DFT results

SnMgO₂ (space group P4mm) was studied in vdW-DF2, where its V/N equals 19.8 Å³/atom. Within PBE+U, Ca₄Fe₆O₁₃ (space group Fmm2) is found to have a cell length a of 12.95 angstrom, a b lattice parameter of 12.98 angstrom and a unit-cell edge length c of 9.156 angstrom. C15 CaAl2 (space group Fd-3m) was studied in GGA-PBEsol, where its formation energy from the elements equals -0.34 eV per atom. Measurements on it find a formation enthalpy of -100 kJ/mol. HgCu4S3Se2 (space group Cm) was studied in DFT-LDA, where its DOS within ~0.2 eV of E_F equals 0.731 states/eV per atom. Within r2SCAN+D3(BJ), 1T-TiTe₂ (-1.6% (0001) biaxial strain) (remark: without LO-TO splitting) is found to have a highest Γ-point phonon frequency of 282 cm⁻¹. Within r²SCAN, CsHfF₃ (space group Pm3̄m) is found to have a calculated energy band gap of 0.00 eV. Within GGA-PBE, Al3AsSb2 (space group P3m1) (-1.5% biaxial strain in the (11-20) plane) is found to have a V/N of 27.4 Å³/atom. Sr3MgO4 (space group P4/mmm) was studied in GGA-PBEsol, where its formation energy from the elements equals -2.64 eV per atom. Within GGA-PBEsol, Co₂InNi (space group Cmmm) is found to have a magnetization M of 0.69 μB/atom. Within GGA-PBE, ScGaAl₂O₆ (space group P3̄m1) is found to have an average electron effective mass of 0.43 m0. Within r²SCAN, NbV₃C₂N₂ (space group Pmm2) is found to have a DOS within ~0.2 eV of E_F of 0.699 states/eV per atom. InGaSb₂ (space group P3m1) was studied in GGA-PBE, where its polycrystalline shear modulus in the Voigt-Reuss-Hill approximation equals 22.17 GPa, its Hill-averaged Young's modulus equals 56.03 GPa, its elastic tensor component C11 equals 70.28 GPa, its elastic tensor component C12 equals 26.98 GPa, its elastic tensor component C13 equals 18.53 GPa and its elastic tensor component C33 equals 87.03 GPa. Within GLLB-SC, BaPbHf₂O₆ (space group P4/mmm) (at 5 gigapascals) is found to have a calculated energy band gap of 6.14 eV. BVO₄ (space group I4̄) was studied in GW (G₀W₀@PBEsol), where its calculated lowest direct bandgap equals 5.312 eV. Within GGA-PBEsol, δ′-Ti2N (space group I41/amd) is found to have a V/N of 12.3 Å³/atom. Experiment gives it a volume of 12.58 Å³/atom (diffraction). Within PET-OMat-S (machine-learned potential), TiTaSiGe (space group Pmmm) (-3% (001) biaxial strain) is found to have a V/N of 15.6 Å³/atom. Within MACE-MPA-0 (machine-learned potential), PdTe₂ (space group Pa3̄) (remark: doubtful: it includes the strain energy of another functional's geometry) is found to have a formation energy from the elements of -0.33 eV per atom. Measurements on PdTe2 (P-3m1) find a formation enthalpy of -75.75 kJ/mol (298.15 K, solution calorimetry). B₄N₃As (space group Imm2) was studied in PBE+D3(BJ), where its formation energy from the elements equals -0.22 eV per atom. Within GGA-PBEsol, orthorhombic Ni₂Si (-1.5% (001) biaxial strain) is found to have a DOS within ~0.4 eV of E_F of 0.417 states/eV per atom, an energy difference ΔE with respect to the unstrained lattice of 5.188 meV/atom and an average in-plane normal stress (+ tensile, − compressive) of -5.149 GPa. Zr2NO (space group R-3m) was studied in RPBE, where its calculated energy band gap equals 0.00 eV. Within PBEsol+D3(BJ)+SOC, TiHfO4 (space group F-43m) (+1% biaxial strain in the (001) plane, other dimensions held) is found to have an energy difference ΔE with respect to the unstrained lattice of 3.160 meV/atom and an average in-plane normal stress (+ tensile, − compressive) of 1.852 GPa. Within GGA-PBE, TiSiC₂ (space group P3m1) (at 12 gigapascals) (remark: doubtful) is found to have a harmonic mean of the directional hole effective masses of 1.468 m0. LiNbO₂ (space group P6₃/mmc) (-0.5% (112̄0) biaxial strain) was studied in GGA-PBEsol, where its energy difference ΔE with respect to the unstrained lattice equals 0.699 meV/atom and its average in-plane normal stress (+ tensile, − compressive) equals -1.876 GPa. Hg₆SSe₄Te (space group P3m1) was studied in PET-OMat-S (machine-learned potential), where its K_0 equals 39 GPa.